{"formula": "NiAlP", "sg": "F-43m", "xc": "HSE06 hybrid DFT", "bulk elastic modulus [GPa]": 154}
{"formula": "Nb3W2Mo", "sg": "P2/m", "case": "uniaxial strain ∥ [001]: +1.5%", "xc": "r2SCAN meta-GGA", "lowest q = 0 optical phonon frequency ν_opt (minus sign if imaginary) [cm-1]": 104.6}
{"formula": "CaB2HfO6", "sg": "R-3c", "xc": "DFT (PBEsol)", "E_f [eV per atom]": -3.00}
{"formula": "Ti3MoWAl", "sg": "I4/mmm", "xc": "HSE06 hybrid DFT", "lowest q = 0 optical phonon frequency ν_opt (minus sign if imaginary) [cm-1]": 38.14}
{"formula": "LiZn2GaS4", "sg": "I-42m", "xc": "r2SCAN meta-GGA", "E_f [eV per atom]": -1.10}
{"formula": "Cd3SeSTe", "sg": "C2221", "xc": "revPBE0", "volume [Å^3/atom]": 30.3}
{"formula": "rock-salt InTe", "case": "(111)-plane biaxial strain: +1.2%", "xc": "DFT (PBEsol)", "lowest q = 0 optical phonon frequency ν_opt (minus sign if imaginary) [cm-1]": 86.27}
{"formula": "CaPbHf2O6", "sg": "Imm2", "case": "lattice fixed to that of SrPbHf2O6", "xc": "DD-r2SCANH", "computed band gap [eV]": 5.08}
{"formula": "Ca2ZnTe2S", "sg": "Immm", "xc": "DFT-LDA", "computed E_g (direct) [eV]": 1.382}
{"formula": "AgBiF4", "sg": "P4/mmm", "xc": "r2SCAN+SOC", "computed band gap [eV]": 1.93}
{"formula": "MgZrTeO6", "sg": "P312", "case": "(11-20)-plane biaxial strain: +2%", "xc": "TM", "computed band gap [eV]": 2.43}
{"formula": "Be3ZnS3Se", "sg": "P3m1", "xc": "DFT (PBEsol)", "remark": "without LO-TO splitting", "maximum zone-center phonon frequency (no LO-TO splitting) [cm-1]": 629}
{"formula": "Ga6As5Sb", "sg": "P-4m2", "case": "lattice fixed to that of Al6As5Sb", "xc": "HSE06 hybrid DFT", "computed band gap [eV]": 0.96}
{"formula": "ScBr2Cl", "sg": "P1", "xc": "GW (G0W0@HSE06)", "computed band gap [eV]": 6.00}
{"formula": "HfPtSi", "sg": "F-43m", "case": "at p = 2.5 GPa", "xc": "HSE06+BSE", "index of refraction n at a wavelength of 589 nm accounting for electron-hole attraction": 4.476}
{"formula": "Sr2AsI", "sg": "R-3m", "case": "uniaxial strain ∥ [1-100]: -1.5%", "xc": "HSE06 hybrid DFT", "unit cell dimension a [Å]": 4.570, "c [Å]": 23.70, "density ρ [g/cm^3]": 4.343, "average nearest-neighbor distance [Å]": 3.186, "d_min(I–first shell) [Å]": 3.554, "longest I bond length in the first coordination shell [Å]": 3.576}
{"formula": "CdSnSe2", "sg": "P4/mmm", "xc": "WC", "lowest q = 0 optical phonon frequency ν_opt (minus sign if imaginary) [cm-1]": 45.96}
{"formula": "LaInO3", "sg": "R-3c", "xc": "r2SCAN meta-GGA", "volume [Å^3/atom]": 14.1, "measured": "LaInO3 (Pnma): volume = 13.97 Å³/atom (295 K, diffraction)"}
{"formula": "TaTi2W2Mo", "sg": "Amm2", "xc": "GAM", "volume [Å^3/atom]": 16.5}
{"formula": "ScAl5N6", "sg": "P-4m2", "case": "(110)-plane biaxial strain: +1.6%", "xc": "r2SCAN meta-GGA", "lowest q = 0 optical phonon frequency ν_opt (minus sign if imaginary) [cm-1]": 121.3, "mean κ_lat (T = 300 K) [W/mK]": 102.5, "300 K lattice thermal conductivity (LTC) transverse to the c axis [W/mK]": 130.4, "c-axis lattice thermal conductivity at 300 K [W/mK]": 46.82, "isotopically pure lattice thermal conductivity κ_pure at 300 K, averaged over x, y and z [W/mK]": 102.6}
{"formula": "Sc3VO6", "sg": "R3", "xc": "HSE06 hybrid DFT", "maximum local spin moment [Bohr magnetons]": 1.654, "enthalpy of mixing ΔH_mix from the R-3c end members V2O3 and Sc2O3 [meV atom⁻¹]": 10.93}
{"formula": "KRbF4", "sg": "Cmmm", "xc": "PBEsol+D3", "remark": "doubtful: it includes the strain energy of another functional's geometry", "enthalpy of mixing ΔH_mix from the I4/mmm end members RbF2 and KF2 [meV atom⁻¹]": 7.294}
{"formula": "CaPd2Ga3", "sg": "P6/mmm", "xc": "WC", "mean density of states in a window of roughly ±0.2 eV centred on E_F [states/eV per atom]": 0.487}
{"formula": "CdNiC2O6", "sg": "R-3", "case": "under biaxial strain of +2% in the (0001) plane, other dimensions fixed", "xc": "DFT (PBEsol)", "lowest q = 0 optical phonon frequency ν_opt (minus sign if imaginary) [cm-1]": 131.5}